Computed values

When ZrMo7 (Im-3m) is calculated with PBEsol+DMFT at 600 K with a fixed double counting, paramagnetic, the Eg (DMFT, paramagnetic) is 0.0 eV, the DMFT mass enhancement is 1.09, the Sommerfeld constant per formula unit calculated within DMFT is 10.1 mJ/(mol K²), the instantaneous local moment (DFT+DMFT) is 1.755 μB and the local magnetic moment at long times in dynamical mean-field theory is 0.08 μB.
We ran r2SCAN+DMFT at 600 K with a fixed double counting, paramagnetic on kagome FeSn (P6/mmm) and found that its Eg (DMFT, paramagnetic) is 0.0 eV, its largest instantaneous local magnetic moment along one axis from DMFT is 2.19 μB and its max. long-lived local moment mz (DMFT, PM phase) is 1.53 μB. As measured, FeSn (P6/mmm) has a band gap of 0 eV (metallic, no gap).
When B20-type manganese monogermanide is calculated with PBEsol+DMFT at 600 K with a fixed double counting, paramagnetic, the Eg (DMFT, paramagnetic) is 0.0 eV, the largest instantaneous local magnetic moment along one axis from DMFT is 2.79 μB and the max. long-lived local moment mz (DMFT, PM phase) is 2.20 μB. As measured, it has a band gap of 0 eV (a metal, no gap).
We ran PBEsol+DMFT at 600 K with a fixed double counting, paramagnetic on Mn4Fe2Ga3 (C2/m) (double counting: fixed, bands: pbesol, kelvin: 600) and found that its Eg (DMFT, paramagnetic) is 0.0 eV, its max. long-lived local moment mz (DMFT, PM phase) is 3.09 μB and its largest instantaneous local magnetic moment along one axis from DMFT is 3.33 μB.
When Mn8Co (I4/mmm) is calculated with r2SCAN+DMFT at 600 K with a fixed double counting, paramagnetic, the Eg (DMFT, paramagnetic) is 0.0 eV, the largest instantaneous local magnetic moment along one axis from DMFT is 3.44 μB and the max. long-lived local moment mz (DMFT, PM phase) is 3.17 μB.
When CoNi4Be (P4/mmm) is calculated with PBEsol+DMFT at 600 K with a fixed double counting, paramagnetic, the Eg (DMFT, paramagnetic) is 0.0 eV, the DMFT mass enhancement is 2.19, the Sommerfeld constant per formula unit calculated within DMFT is 91.9 mJ/(mol K²), the largest instantaneous local magnetic moment along one axis from DMFT is 1.68 μB and the max. long-lived local moment mz (DMFT, PM phase) is 1.08 μB.
We ran PBEsol+DMFT at 600 K with a fixed double counting, paramagnetic on MnZnSb (P21/m) and found that its Eg (DMFT, paramagnetic) is 0.0 eV, its largest instantaneous local magnetic moment along one axis from DMFT is 3.40 μB and its max. long-lived local moment mz (DMFT, PM phase) is 3.18 μB.
We ran PBEsol+DMFT at 600 K with a fixed double counting, paramagnetic on V5Ge4 (Pnma) and found that its Eg (DMFT, paramagnetic) is 0.0 eV, its DMFT mass enhancement is 1.60, its Sommerfeld constant per formula unit calculated within DMFT is 38.8 mJ/(mol K²), its instantaneous local moment (DFT+DMFT) is 2.121 μB and its local magnetic moment at long times in dynamical mean-field theory is 0.82 μB.